DFT results

When F6In2Si [Fm-3m, cubic] is calculated with HSE06, the calculated direct gap Eg^dir is 4.89 eV, the density ρ is 3.85 g/cc and the decomposition energy ΔEd (compound minus competing phases) is 7 meV atom⁻¹.
We ran r2SCAN, of the electrons alone, at long wavelengths on ilmenite sodium bismuthate [R-3, rhombohedral] and found that its index of refraction is 2.003 and its double refraction is 0.367.
When AlGeSc [Cmcm, orthorhombic] (element: Ge) is calculated with PBEsol, harmonic, the PBEsol frequency of the lowest zone-center optical mode (imaginary given as negative) is 112 1/cm, the highest zone-centre vibrational frequency in PBEsol neglecting LO–TO splitting is 367 1/cm, the minimum phonon wavenumber over wave vectors that double the unit cell (DFT-PBEsol, negative when imaginary) is 78 1/cm, the GGA-PBEsol frequency of the leading phonon instability (negative, 0 if absent) is 0 1/cm, the highest phonon frequency calculated with PBEsol is 370 1/cm and the average phonon wavenumber in GGA-PBEsol is 204 1/cm.
We ran PBEsol on Al4Ge2NiY [R-3m, rhombohedral] and found that its phonon-limited temperature coefficient of resistivity α (300 K) is 0.40 % per K and its phonon-limited resistivity–density product at 300 K is 69.9 μΩ cm g/cm³.
We ran r²SCAN on CaC2-type barium peroxide and found that its DOS effective mass of electrons mde is 0.66 m_0, its lightest principal electron mass is 0.44 m_0, its m*e along the heaviest axis is 1.56 m_0, its CB to CB+1 separation ΔE at the CBM k-point is 2.29 eV, its hole density-of-states effective mass is 6.21 m_0 and its lowest hole effective mass in any crystal direction is 1.48 m_0.
When Cs2P2S6 [Immm, orthorhombic] is calculated with r2SCAN+rVV10, the volume per atom is 29.4 Å3/atom.
When AgBrF4 [I4/mcm, tetragonal] is calculated with DD-r2SCANH with spin-orbit coupling, the offset of the lowest direct gap above the band gap computed with DD-r²SCANH is 0.00 eV.
In experiments on InTe (Fm-3m), the volume is 29.22 Å³/atom (diffraction). When indium monotelluride (InTe) [R-3m, rhombohedral] is calculated with PBE, the volume per atom is 33.0 Å3/atom.
When La3CuCl3 [Pm-3m] is calculated with r²SCAN, the volume per atom is 29.5 Å3/atom.
We ran r2SCAN+rVV10 on Br4Na2Zn [Pnma, orthorhombic] and found that its heat of formation is -1.46 eV per atom.
We ran r2SCAN+rVV10 on Cl4I2Rb2Se [I4/m, tetragonal] and found that its larger of the average electron and hole effective masses is 1.53 m_0 and its ⟨m*⟩(heavier carrier)/⟨m*⟩(lighter carrier) is 4.23.
We ran HSE06 on AlReSi [C2/m, monoclinic] and found that its calculated direct gap Eg^dir is 1.07 eV.